Simulation summary

Experiment gives Cd4P2I3 (Pbca) a volume of 28.83 Å³/atom (diffraction).
Task: estimate the HSE06+D3 result for Cd4P2I3 (Pbca).
Answer: V/N 28 Å³ per atom

Measurements on Cu2ZnSnSe4 (I-42m) find a volume of 22.93 Å³/atom (diffraction).
Task: estimate the BLYP result for Cu2ZnSnSe4 (I-42m).
Answer: V/N 26 Å³ per atom

In the lab, Sn3MgCs2Se8 (P212121) shows a volume of 33.29 Å³/atom (293 K, diffraction).
Task: estimate the PBE+D3 result for Sn3MgCs2Se8 (P212121).
Answer: V/N 33 Å³ per atom

Task: estimate the vdW-DF2 result for lanthanum hafnium oxide pyrochlore.
Answer: V/N 15 Å³ per atom

Experiment gives Hg2Pt (P4/mmm) a volume of 21.33 Å³/atom (diffraction).
Q: What does DFT (PBE) give for Hg2Pt (P4/mmm)?
A: The V/N is 23 Å³ per atom.

Q: What does DFT (r2SCAN) give for double perovskite AgTlCs2Br6?
A: The V/N is 35 Å³ per atom.

As measured, Be4Si2O7(OH)2 (Cmc21) has a volume of 8.94 Å³/atom (diffraction).
Q: What does SCAN give for Be4Si2O7(OH)2 (Cmc21)?
A: The V/N is 9 Å³ per atom.

Task: estimate the BLYP result for Os4LaSb12 (Im-3).
Answer: V/N 26 Å³ per atom

Experiment gives CuAl2O4 (Fd-3m) a volume of 9.33 Å³/atom (diffraction).
Q: What does r²SCAN+U give for CuAl2O4 (copper aluminate) (Fd-3m)?
A: The V/N is 9 Å³ per atom.

Experiment gives KFeO2 (Pbca) a volume of 15.55 Å³/atom (diffraction).
Q: What does DFT (PBEsol) give for KFeO2 (potassium ferrite) (Pbca)?
A: The V/N is 15 Å³ per atom.

When ZnNd2BaO5 (I4/mcm) is measured, the volume is 14.72 Å³/atom (diffraction).
Task: estimate the B3LYP result for ZnNd2BaO5 (I4/mcm).
Answer: V/N 15 Å³ per atom

When TbRbSe2 (R-3m) is measured, the volume is 30.37 Å³/atom (153 K, diffraction).
Q: What does MS2 give for TbRbSe2 (R-3m)?
A: The V/N is 30 Å³ per atom.